Calculated properties

* CsCl-type TaMo: DFT (PBEsol) elastic stiffness c44 73.32 GPa, Voigt-Reuss-Hill Poisson ratio ν_VRH 0.338, polycrystalline longitudinal sound velocity 5.125 km s⁻¹, transverse sound velocity vt of the polycrystalline aggregate 2.538 km s⁻¹, θD^el 334.3 K
* BiOBr [P4/nmm, tetragonal], on the lattice of BiOCl: PBE+D3(BJ) (remark: without LO-TO splitting) maximum zone-center phonon frequency (no LO-TO splitting) 455 cm^-1
* WTiC [Pna21, orthorhombic]: PET-OMat-S (machine-learned potential) lowest optical phonon frequency at Γ (imaginary shown as negative) 102.5 cm^-1
* CoRh [P-6m2, hexagonal]: MACE-MPA-0 (machine-learned potential) compression modulus 226 GPa
* LiNiAl2 [Fm-3m, cubic], at 2 GPa: MACE-MPA-0 (machine-learned potential) lowest optical phonon frequency at Γ (imaginary shown as negative) 214.9 cm^-1
* In5GaP6 [P3m1], +1.5% uniaxial strain along [0001], other dimensions held: DFT (PBE) calculated energy gap 0.48 eV
* ordered PbS0.5Se0.5 [P2/m, monoclinic], +2% biaxial strain in the (010) plane: HSE06 hybrid DFT calculated minimum direct band gap 0.776 eV; vs measured: unstrained PbS0.5Se0.5 (alloy, Fm-3m): band gap = 0.33 eV (300 K)
* PbCaHf2O6 [P4/mmm, tetragonal], at 1.5 GPa: PET-MAD-S 1.6 (machine-learned potential) mean atomic volume 13.7 Å³/atom
* CdMnZnS3 [Imm2, orthorhombic], +0.75% biaxial strain in the (001) plane: PBE+U maximum spin magnetic moment on a single atom 4.474 μB
* KLi2AuO2 [Imm2, orthorhombic]: vdW-DF-C09 mean atomic volume 14.8 Å³/atom
* ordered Ge0.25Si0.75 [Pmn21, orthorhombic], +3% biaxial strain in the (010) plane: DFT (PBE) (remark: without LO-TO splitting) maximum zone-center phonon frequency (no LO-TO splitting) 468 cm^-1; vs measured: Ge0.25Si0.75 (diamond-type random alloy, Fd-3m): highest zone-centre phonon = 502 cm⁻¹ (film, 300 K, Raman scattering)
* ZrHf2SSe5 [P3m1, trigonal], +1% uniaxial strain along [0001]: r²SCAN+rVV10 lowest optical phonon frequency at Γ (imaginary shown as negative) 16.96 cm^-1
* Hf2WTiO8 [Cmmm, orthorhombic]: DFT (PBEsol) (remark: doubtful) near-Fermi-level density of states (DOS, window half-width ≈ 0.4 eV) 0.506 states/eV per atom
* ordered Hf0.25Zr0.75O2 [P2, monoclinic]: SevenNet-0 (machine-learned potential) (remark: without LO-TO splitting) maximum zone-center phonon frequency (no LO-TO splitting) 717 cm^-1
* ordered Si0.5Ge0.5O2 [Cmmm, orthorhombic]: SevenNet-0 (machine-learned potential) mean atomic volume 8.9 Å³/atom
* HfZrNbN3 [P3m1, trigonal], +1.5% biaxial strain in the (0001) plane: DFT (PBE) mean atomic volume 11.8 Å³/atom
* ordered Sn0.2Si0.8C [I-4m2, tetragonal], +2.25% shear strain between [110] and [001]: DFT (PBE) total energy per atom referenced to zero strain 3.458 meV/atom, shear stress component 4.273 GPa
* Ge2Si5C5 [Cm, monoclinic], +2.25% shear strain between [010] and [100]: GFN1-xTB (tight binding) calculated energy gap 0.00 eV
* HfGa [P-6m2, hexagonal]: DFT (PBE) ΔEf -0.25 eV atom⁻¹
* Ni2GeSi [Pmm2]: PET-OMat-S (machine-learned potential) mean atomic volume 12.4 Å³/atom
* Mg4CdSnO6 [P-3m1, trigonal]: HSE06@PBE calculated energy gap 1.26 eV
* HfSiC2 [P3m1]: GLLB-SC directionally averaged hole effective mass (harmonic mean) 0.977 m_e
* ScTlS2 [P63/mmc, hexagonal], -2% biaxial strain in the (10-10) plane: DFT (PBEsol) (remark: doubtful) static k value 25.1
* WMoS6 [P4mm]: DFT (PBEsol) mean atomic volume 28.9 Å³/atom
* PbRuO3 [Pm-3m, cubic]: SevenNet-0 (machine-learned potential) modulus of rigidity (Hill average) 19.33 GPa, E_VRH 55.85 GPa, elastic stiffness c11 173.9 GPa, elastic stiffness c12 166.0 GPa, elastic stiffness c44 47.19 GPa, Voigt-Reuss-Hill Poisson ratio ν_VRH 0.445
* Sn2Pt2S7Se [Cm], +1.5% uniaxial strain along [100]: r²SCAN+rVV10 calculated energy gap 1.26 eV
* pyrochlore Lu2Zr2O7: MACE-MPA-0 (machine-learned potential) (remark: without LO-TO splitting) maximum zone-center phonon frequency (no LO-TO splitting) 761 cm^-1
* SrPbZr2S6 [Pmm2, orthorhombic]: r2SCAN meta-GGA conduction-band effective mass 0.40 m_e
* K2NaNi2F7 [I4/mmm]: PBE+U unit-cell edge length a 4.026 Å, c-axis length 21.12 Å
* HfNbTi2O8 [Cmm2, orthorhombic]: DFT (PBEsol) mean atomic volume 11.2 Å³/atom
* MoS2, isolated sheet, +3% uniaxial strain along a shortest lattice vector: RPBE ionization potential (IP) 5.75 eV
* VHf2NbO8 [I-4, tetragonal]: r2SCAN meta-GGA mean atomic volume 10.7 Å³/atom